| Crystal | Symmetry | Case | Method | Remark | Result | measured |
|---|---|---|---|---|---|---|
| ordered Cd0.5Zn0.5Te | R-3m | - | GGA-PBE | - | DOS within ~0.2 eV of E_F 0.452 states/eV per atom; average electron speed at the Fermi level 5.780 10⁵ m/s | - |
| TaSi (tantalum silicide) | P63/mmc | at 3 GPa | r²SCAN | - | DOS within ~0.2 eV of E_F 0.766 states/eV per atom | - |
| Pb2CGe | R3m | - | GGA-PBEsol | - | DOS within ~0.2 eV of E_F 0.250 states/eV per atom; average electron speed at the Fermi level 5.718 10⁵ m/s | - |
| Sr2RuTaO6 (strontium ruthenium tantalum oxide) | P4/mmm | +1.5% uniaxial strain along [110] | LDA | - | DOS within ~0.2 eV of E_F 0.358 states/eV per atom; spin polarization near the Fermi level -13.20 %; maximum site-projected spin moment 0.589 Bohr magnetons | - |
| Hf4C3N | Pm-3m | - | WC | - | DOS within ~0.2 eV of E_F 0.181 states/eV per atom | - |
| Pb2ZrTaO6 (lead zirconium tantalum oxide) | P4/mmm | -2.25% biaxial strain in the (001) plane | GGA-PBEsol | - | DOS within ~0.2 eV of E_F 0.418 states/eV per atom; strain energy 18.69 meV per atom; average in-plane normal stress (+ tensile, − compressive) -9.741 GPa | - |
| BaSrCr2O6 | Fm-3m | - | GGA-PBE | - | DOS within ~0.2 eV of E_F 0.735 states/eV per atom; maximum site-projected spin moment 1.406 Bohr magnetons | - |
| MnFeCo6 | P4/mmm | -0.8% biaxial strain in the (110) plane | GGA-PBEsol | doubtful | DOS within ~0.2 eV of E_F 1.265 states/eV per atom; spin polarization near the Fermi level -39.08 %; maximum site-projected spin moment 2.478 Bohr magnetons; strain energy 2.058 meV per atom; average in-plane normal stress (+ tensile, − compressive) -3.821 GPa | - |
| L11 CoPt | - | -4.5% uniaxial strain along [0001] | GGA-PBEsol | - | DOS within ~0.2 eV of E_F 1.112 states/eV per atom; average electron speed at the Fermi level 3.731 10⁵ m/s; spin polarization near the Fermi level -64.63 %; maximum site-projected spin moment 1.815 Bohr magnetons; uniaxial stress (tension positive) -17.98 GPa | CoPt (P4/mmm): ordered moment 1.7 μB (for Co, on a powder) |
| Mg2FeB6 (magnesium iron boride) | C2/m | - | GGA-PBE | - | DOS within ~0.2 eV of E_F 0.309 states/eV per atom; spin polarization near the Fermi level -19.36 %; maximum site-projected spin moment 2.140 Bohr magnetons | - |
| Al-Mo-Co compound AlMoCo6 | P-6m2 | +1.6% biaxial strain in the (11-20) plane | LDA | - | DOS within ~0.2 eV of E_F 1.359 states/eV per atom; spin polarization near the Fermi level -44.76 %; maximum site-projected spin moment 0.946 Bohr magnetons | - |
| TaMoN2 (tantalum molybdenum nitride) | Pmm2 | on the lattice of TaNbN2 | GGA-PBE | - | DOS within ~0.2 eV of E_F 0.417 states/eV per atom; average electron speed at the Fermi level 4.131 10⁵ m/s; unscreened plasma energy averaged over polarisation directions 4.457 eV; directionally averaged resistivity–mean free path product 11.73 10⁻¹⁶ Ω m² | - |
| FePt2NiSi2 (iron platinum nickel silicide) | R-3m | - | LDA | - | DOS within ~0.2 eV of E_F 0.572 states/eV per atom; spin polarization near the Fermi level -39.78 %; maximum site-projected spin moment 2.764 Bohr magnetons | - |
| MnZn | Pm-3m | on the lattice of AgZn | GGA-PBE | - | DOS within ~0.2 eV of E_F 0.793 states/eV per atom; average electron speed at the Fermi level 3.833 10⁵ m/s; spin polarization near the Fermi level -52.41 %; maximum site-projected spin moment 3.510 Bohr magnetons | unstrained Mn0.50Zn0.50 (alloy, β1, CsCl type, Pm-3m): ordered moment 3.4 μB (for Mn, canted, total Mn moment, neutron diffraction) |
| Ge2Cd2SeTe3 | Pmmm | - | GGA-PBEsol | doubtful | DOS within ~0.2 eV of E_F 0.196 states/eV per atom | - |
| Co-Cu compound Co3Cu2 | Immm | +0.8% uniaxial strain along [100] | LDA | - | DOS within ~0.2 eV of E_F 1.062 states/eV per atom; spin polarization near the Fermi level -65.66 %; maximum site-projected spin moment 1.456 Bohr magnetons; strain energy 0.417 meV per atom; uniaxial stress (tension positive) 1.923 GPa | - |
| Cu3Au-type Nb3Si | - | on the lattice of Nb3Ge | GGA-PBE | doubtful | DOS within ~0.2 eV of E_F 0.980 states/eV per atom; average electron speed at the Fermi level 2.923 10⁵ m/s | - |
| CuAl2SiO6 | P-3m1 | - | PBE+D3(BJ) | - | DOS within ~0.2 eV of E_F 0.305 states/eV per atom; spin polarization near the Fermi level -96.71 %; maximum site-projected spin moment 0.646 Bohr magnetons | - |
| CuTiO2 (copper titanium oxide) | R-3m | +1.5% biaxial strain in the (0001) plane | GGA-PBEsol | - | DOS within ~0.2 eV of E_F 0.630 states/eV per atom; average electron speed at the Fermi level 2.690 10⁵ m/s; strain energy 3.543 meV per atom; average in-plane normal stress (+ tensile, − compressive) 3.434 GPa | - |
| PtRuGeSi | Pm | - | GGA-PBE | doubtful | DOS within ~0.2 eV of E_F 0.148 states/eV per atom | - |
| HgSnF6 (mercury tin fluoride) | P4/mmm | - | PBE+D3(BJ) | - | DOS within ~0.2 eV of E_F 0.114 states/eV per atom | - |
| ordered Sn0.5Ge0.5 | Cm | -1% biaxial strain in the (001) plane | GGA-PBE | - | DOS within ~0.2 eV of E_F 0.429 states/eV per atom; strain energy 1.758 meV per atom; average in-plane normal stress (+ tensile, − compressive) -1.044 GPa | - |
| PbZnSTe | P4/mmm | at 1.5 GPa | r²SCAN | - | DOS within ~0.2 eV of E_F 0.279 states/eV per atom; average electron speed at the Fermi level 5.906 10⁵ m/s | - |
| RuCoIrSi6 (ruthenium cobalt iridium silicide) | Imm2 | - | GGA-PBE | - | DOS within ~0.2 eV of E_F 0.346 states/eV per atom | - |
| SrFe2ZrO6 (strontium iron zirconium oxide) | P4/mmm | at 16 GPa | r²SCAN | - | DOS within ~0.2 eV of E_F 0.341 states/eV per atom; spin polarization near the Fermi level -81.90 %; maximum site-projected spin moment 0.935 Bohr magnetons | - |
| YCoGa5 | P4/mmm | - | LDA | - | DOS within ~0.2 eV of E_F 0.301 states/eV per atom | - |
| Ta-Ag-Al compound TaAgAl2 | I4/mmm | - | WC | - | DOS within ~0.2 eV of E_F 0.673 states/eV per atom; average electron speed at the Fermi level 3.104 10⁵ m/s | - |
| WMo3SeTe7 | - | sheet | r²SCAN | - | DOS within ~0.2 eV of E_F 0.232 states/eV per atom | - |
| rutile IrO2 | - | - | GGA-PBE | - | DOS within ~0.2 eV of E_F 0.516 states/eV per atom; unscreened plasma energy averaged over polarisation directions 3.750 eV; bare in-plane plasma frequency ω_p,ab 4.051 eV; c-axis Drude plasma frequency 3.060 eV; directionally averaged resistivity–mean free path product 12.25 10⁻¹⁶ Ω m²; ρλ perpendicular to the c-axis 10.93 10⁻¹⁶ Ω m² | - |
| Mo-Ru compound MoRu | P-6m2 | +0.8% biaxial strain in the (0001) plane | GGA-PBEsol | - | DOS within ~0.2 eV of E_F 0.940 states/eV per atom; average electron speed at the Fermi level 4.881 10⁵ m/s; strain energy 3.530 meV per atom; average in-plane normal stress (+ tensile, − compressive) 4.615 GPa | - |
| Cd6As3Sb | R-3m | - | GGA-PBE | - | DOS within ~0.2 eV of E_F 0.249 states/eV per atom | - |
| HfZrNi2Si4 (hafnium zirconium nickel silicide) | Pm | -3% biaxial strain in the (001) plane | LDA | - | DOS within ~0.2 eV of E_F 0.252 states/eV per atom; average in-plane normal stress (+ tensile, − compressive) -8.968 GPa | - |